The (31-40) surface of MoTe [P63/m] was studied in r2SCAN+rVV10, where its work function equals 5.12 eV.

SrTe2 [I4/mcm, #140] was studied in r2SCAN+rVV10, where its net magnetic moment equals 0.00 μB per atom.

Pd4S [P-421c, #114] was studied in r2SCAN+rVV10, where its formation energy equals -0.23 eV per atom. In the lab, it shows a formation enthalpy of -67 kJ/mol (298 K).

YHf3N [Pmn21, #31] was studied in r²SCAN, where its density equals 10.54 g/cm³, its energy above competing phases equals 119 meV/atom, its cohesive energy equals 6.32 eV/atom and its states at Fermi level equals 0.59 per eV per atom.

LaMn3V4O12 [Im-3, #204] was studied in r2SCAN+U, where its density equals 5.54 g/cm³.

Ag2HgSiSe4(001) surface [I-4, #82] was studied in r²SCAN (remark: may be polar), where its surface energy equals 0.32 J/m².

M'-type GdTaO4 was studied in r2SCAN+rVV10, where its formation energy equals -3.58 eV per atom.

Within r²SCAN, HfTaN3 [Pnma, #62] is found to have a bulk modulus of 277 GPa.

LaYTe3 [Cmcm] was studied in HSE, where its calculated band gap equals 0.61 eV.

Bi3InTe6 [Cm, #8] was studied in r2SCAN+rVV10, where its net magnetic moment equals 0.00 μB per atom.

Within r²SCAN, La5Mn5O16(-111) surface [P1, #1] is found to have a surface energy of 1.29 J/m².

Within r²SCAN, BaCuScTe3 [Cmcm] is found to have a shear modulus of 24 GPa and a Young's modulus of 59 GPa.

Ti2MoPd [P4/mmm, #123] was studied in r2SCAN+rVV10, where its volume equals 15.5 Å³ per atom.

A neutral O monovacancy in NaLaPdO3 [C2/m, #12] (μ_O at the O-rich limit) was studied in r²SCAN, where its formation energy equals 2.91 eV.

Within RPBE, Y2Ge(10-10) surface [P-62m, #189] is found to have an adsorption energy of H by RPBE of -0.98 eV.

Pr6ZnN4 [Cmcm, #63] was studied in r²SCAN, where its shear modulus equals 49 GPa and its Young's modulus equals 123 GPa.

Within r²SCAN, SrThO3 [Pnma, #62] is found to have a formation energy of -3.63 eV per atom.

Ru2Ir [Cmcm, #63] was studied in r2SCAN+rVV10, where its volume equals 13.6 Å³ per atom.

fresnoite-type Rb2V3O8 was studied in r2SCAN+U, for one domain at 0 K, where its size of the longitudinal piezoelectric coefficient d along c equals 9.3 pC/N.

Within the study of a defect (r2SCAN+rVV10, against HSE06's band edges), H in an interstitial position in LiCaSb [Pnma, #62] is found to have a defect's formation energy in mid-gap, under the growth that favours it of 0.96 eV.

Cu8Hg3RhSi4Te8Se8 [C2] was studied in r2SCAN+rVV10, where its shear modulus equals 23 GPa and its Young's modulus equals 61 GPa.

KCaBiCl6 [P-31c, #163] was studied in HSEsol, where its calculated band gap equals 5.16 eV.

Sc3MoN4 [P2/c, #13] was studied in r²SCAN, where its largest atomic moment equals 0.93 μB and its magnetisation equals 0.00 T.

Within r²SCAN, K4SnO4 [P-1, #2] is found to have a volume of 20.0 Å³ per atom. As measured, it has a volume of 19.83 Å³/atom (diffraction).

NdAsTe(101) surface [Pnma, #62] was studied in r2SCAN+rVV10, where its surface energy equals 0.87 J/m².

Ba4Sn3O10 [Cmce, #64] was studied in DD-RSH-CAM with spin-orbit coupling, where its calculated excess of the least direct gap over the band gap by DD-RSH-CAM equals 0.00 eV.

Rb3OCl [Pnma, #62] was studied in r2SCAN+rVV10, where its shear modulus equals 7 GPa and its Young's modulus equals 18 GPa.

Cu2BeGeS4 [I-42m, #121] was studied in r2SCANh, where its formation energy equals -0.63 eV per atom.

Within r2SCAN+rVV10, Bi2Ge3S6 [R3m, #160] is found to have a volume of 22.9 Å³ per atom.

Within r²SCAN, LiSc4Pt3(001) surface [I4/mmm, #139] is found to have a surface energy of 1.36 J/m².

Hf5Ge3 [P63/mcm, #193] was studied in r2SCAN+rVV10, where its bulk modulus equals 144 GPa.

Within GGA-PBEsol, La3AgSn3(20-1) surface [C2/m, #12] is found to have a surface energy of 0.69 J/m².